1. Co<sub>4</sub>B<sub>6</sub>O<sub>13</sub> [I-43m]: r²SCAN+U shear modulus 93.8 GPa, elastic modulus (E) 243 GPa, Poisson's ratio 0.29, D<sub>calc</sub> 4.02 g/cm3, bulk modulus −V(∂P/∂V) 197 GPa, A^U 0.04
2. Ca<sub>2</sub>Al<sub>7</sub> [R-3m]: r²SCAN shear modulus 33.3 GPa, elastic modulus (E) 85.2 GPa, Poisson's ratio 0.28, D<sub>calc</sub> 2.46 g/cm3, bulk modulus −V(∂P/∂V) 64.2 GPa, A^U 0.09
3. Fe<sub>4</sub>Co<sub>2</sub>GeSi [P-4m2]: r²SCAN shear modulus 90.5 GPa, elastic modulus (E) 235 GPa, Poisson's ratio 0.30, D<sub>calc</sub> 8.23 g/cm3, bulk modulus −V(∂P/∂V) 193 GPa, A^U 2.2
4. CaMg<sub>8</sub>Ga<sub>4</sub> [I4/mmm]: r²SCAN shear modulus 26.3 GPa, elastic modulus (E) 66.6 GPa, Poisson's ratio 0.26, D<sub>calc</sub> 3.14 g/cm3, bulk modulus −V(∂P/∂V) 47.2 GPa, A^U 0.42
5. Zn<sub>3</sub>Mn<sub>3</sub>O<sub>8</sub> [C2/m]: r²SCAN+U shear modulus 65.8 GPa, elastic modulus (E) 176 GPa, Poisson's ratio 0.33, D<sub>calc</sub> 5.49 g/cm3, bulk modulus −V(∂P/∂V) 177 GPa, A^U 0.75
6. Y2CuGa3 [Pmm2]: r²SCAN shear modulus 55.2 GPa, elastic modulus (E) 135 GPa, Poisson's ratio 0.23, D<sub>calc</sub> 6.30 g/cm3, bulk modulus −V(∂P/∂V) 78.6 GPa, A^U 0.93
7. CuInHfSe<sub>3</sub> [P2<sub>1</sub>/m]: r²SCAN shear modulus 16.1 GPa, elastic modulus (E) 42.1 GPa, Poisson's ratio 0.31, D<sub>calc</sub> 6.76 g/cm3, bulk modulus −V(∂P/∂V) 34.0 GPa, A^U 3.8
8. Y<sub>6</sub>CuTe<sub>5</sub> [C2/m]: r²SCAN+rVV10 shear modulus 36.3 GPa, elastic modulus (E) 90.4 GPa, Poisson's ratio 0.24, D<sub>calc</sub> 6.01 g/cm3, bulk modulus −V(∂P/∂V) 58.9 GPa, A^U 0.81
9. Li<sub>2</sub>CaCeF<sub>8</sub> [I-4]: r²SCAN shear modulus 27.5 GPa, elastic modulus (E) 73.3 GPa, Poisson's ratio 0.33, D<sub>calc</sub> 3.90 g/cm3, bulk modulus −V(∂P/∂V) 73.3 GPa, A^U 0.96
10. Ba<sub>2</sub>Cu<sub>2</sub>Cd<sub>2</sub>S<sub>5</sub> [C2/m]: r²SCAN shear modulus 23.5 GPa, elastic modulus (E) 60.8 GPa, Poisson's ratio 0.30, D<sub>calc</sub> 5.13 g/cm3, bulk modulus −V(∂P/∂V) 48.0 GPa, A^U 0.63
11. La4Pt3Au [Pmm2]: r²SCAN shear modulus 19.4 GPa, elastic modulus (E) 53.9 GPa, Poisson's ratio 0.39, D<sub>calc</sub> 10.7 g/cm3, bulk modulus −V(∂P/∂V) 84.1 GPa, A^U 0.96
12. cesium hydrogen selenate (CsHSeO<sub>4</sub>) [P2<sub>1</sub>/c]: r²SCAN shear modulus 8.0 GPa, elastic modulus (E) 20.5 GPa, Poisson's ratio 0.29, D<sub>calc</sub> 3.72 g/cm3, bulk modulus −V(∂P/∂V) 15.5 GPa, A^U 0.87
13. MnCrSnO<sub>6</sub> [P4<sub>2</sub>nm]: r²SCAN+U shear modulus 109 GPa, elastic modulus (E) 283 GPa, Poisson's ratio 0.30, D<sub>calc</sub> 5.79 g/cm3, bulk modulus −V(∂P/∂V) 231 GPa, A^U 1.5
14. TaRu<sub>2</sub>Rh [P4/mmm]: r²SCAN shear modulus 147 GPa, elastic modulus (E) 377 GPa, Poisson's ratio 0.29, D<sub>calc</sub> 13.9 g/cm3, bulk modulus −V(∂P/∂V) 296 GPa, A^U 0.84
15. Yb<sub>2</sub>AlSi<sub>2</sub> [P4/mbm]: r²SCAN shear modulus 63.8 GPa, elastic modulus (E) 150 GPa, Poisson's ratio 0.17, D<sub>calc</sub> 7.15 g/cm3, bulk modulus −V(∂P/∂V) 76.0 GPa, A^U 0.34
16. AgAu<sub>8</sub>Zn<sub>2</sub> [C2/m]: r²SCAN shear modulus 21.9 GPa, elastic modulus (E) 62.5 GPa, Poisson's ratio 0.42, D<sub>calc</sub> 16.2 g/cm3, bulk modulus −V(∂P/∂V) 138 GPa, A^U 1.3
17. Cs<sub>2</sub>Cu(SeO<sub>4</sub>)<sub>2</sub>·4H<sub>2</sub>O [P2<sub>1</sub>/c]: r²SCAN shear modulus 9.9 GPa, elastic modulus (E) 25.7 GPa, Poisson's ratio 0.30, D<sub>calc</sub> 3.42 g/cm3, bulk modulus −V(∂P/∂V) 21.0 GPa, A^U 0.78
18. VCr<sub>3</sub>Al [Cm]: r²SCAN shear modulus 101 GPa, elastic modulus (E) 234 GPa, Poisson's ratio 0.16, D<sub>calc</sub> 5.78 g/cm3, bulk modulus −V(∂P/∂V) 114 GPa, A^U 0.06
19. ScCoAl5 [P4/mmm]: r²SCAN shear modulus 81.5 GPa, elastic modulus (E) 196 GPa, Poisson's ratio 0.20, D<sub>calc</sub> 3.55 g/cm3, bulk modulus −V(∂P/∂V) 109 GPa, A^U 0.04
20. orthorhombic chromium monoboride: r²SCAN shear modulus 240 GPa, elastic modulus (E) 562 GPa, Poisson's ratio 0.17, D<sub>calc</sub> 6.31 g/cm3, bulk modulus −V(∂P/∂V) 285 GPa, A^U 0.07; vs expt.: density = 6.17 g/cm³ (orthorhombic), bulk modulus = 269 GPa (powder, X-ray diffraction under hydrostatic compression)
21. C13H9CoNO5 [No. 15]: r²SCAN+rVV10 shear modulus 9.8 GPa, elastic modulus (E) 26.6 GPa, Poisson's ratio 0.35, D<sub>calc</sub> 1.72 g/cm3, bulk modulus −V(∂P/∂V) 22.6 GPa, A^U 4.9
22. Au<sub>2</sub>Sb<sub>2</sub>Te [Cmc2<sub>1</sub>]: r²SCAN+rVV10 shear modulus 14.0 GPa, elastic modulus (E) 39.5 GPa, Poisson's ratio 0.41, D<sub>calc</sub> 10 g/cm3, bulk modulus −V(∂P/∂V) 73.4 GPa, A^U 0.75
23. HoCu4Ag [F-43m, No. 216]: r²SCAN shear modulus 43.7 GPa, elastic modulus (E) 117 GPa, Poisson's ratio 0.34, D<sub>calc</sub> 9.97 g/cm3, bulk modulus −V(∂P/∂V) 123 GPa, A^U 0.00
24. GaCrSnO<sub>6</sub> [P4<sub>2</sub>nm]: r²SCAN+U shear modulus 101 GPa, elastic modulus (E) 261 GPa, Poisson's ratio 0.29, D<sub>calc</sub> 5.96 g/cm3, bulk modulus −V(∂P/∂V) 204 GPa, A^U 1.3
25. CoIn<sub>6</sub>Sn<sub>2</sub> [P-62m]: r²SCAN shear modulus 11.9 GPa, elastic modulus (E) 33.2 GPa, Poisson's ratio 0.39, D<sub>calc</sub> 7.61 g/cm3, bulk modulus −V(∂P/∂V) 50.4 GPa, A^U 5.1
26. La<sub>2</sub>Co<sub>2</sub>Al<sub>2</sub>C [C2/m]: r²SCAN shear modulus 35.4 GPa, elastic modulus (E) 90.4 GPa, Poisson's ratio 0.28, D<sub>calc</sub> 5.75 g/cm3, bulk modulus −V(∂P/∂V) 64.0 GPa, A^U 1.1
27. Ba<sub>2</sub>CuIrO<sub>6</sub> [I4/m]: r²SCAN shear modulus 53.7 GPa, elastic modulus (E) 141 GPa, Poisson's ratio 0.31, D<sub>calc</sub> 7.81 g/cm3, bulk modulus −V(∂P/∂V) 112 GPa, A^U 1.1
28. Y<sub>2</sub>Ru<sub>2</sub>Ge [C2/c]: r²SCAN shear modulus 38.8 GPa, elastic modulus (E) 105 GPa, Poisson's ratio 0.35, D<sub>calc</sub> 7.49 g/cm3, bulk modulus −V(∂P/∂V) 115 GPa, A^U 0.78
29. Sc<sub>3</sub>Rh<sub>2</sub>PdSn<sub>3</sub> [P-62m]: r²SCAN shear modulus 51.2 GPa, elastic modulus (E) 135 GPa, Poisson's ratio 0.32, D<sub>calc</sub> 7.87 g/cm3, bulk modulus −V(∂P/∂V) 119 GPa, A^U 0.67
30. Mg<sub>2</sub>PdZn<sub>6</sub> [C2/m]: r²SCAN shear modulus 27.1 GPa, elastic modulus (E) 73.1 GPa, Poisson's ratio 0.35, D<sub>calc</sub> 6.25 g/cm3, bulk modulus −V(∂P/∂V) 79.9 GPa, A^U 2.9
31. selenium disulfide (SeS<sub>2</sub>) [P1]: r²SCAN+rVV10 shear modulus 5.9 GPa, elastic modulus (E) 14.9 GPa, Poisson's ratio 0.26, D<sub>calc</sub> 2.81 g/cm3, bulk modulus −V(∂P/∂V) 10.2 GPa, A^U 2.4
32. Ca<sub>2</sub>PdCu<sub>2</sub> [Immm]: r²SCAN shear modulus 24.2 GPa, elastic modulus (E) 64.6 GPa, Poisson's ratio 0.33, D<sub>calc</sub> 5.20 g/cm3, bulk modulus −V(∂P/∂V) 62.1 GPa, A^U 1.5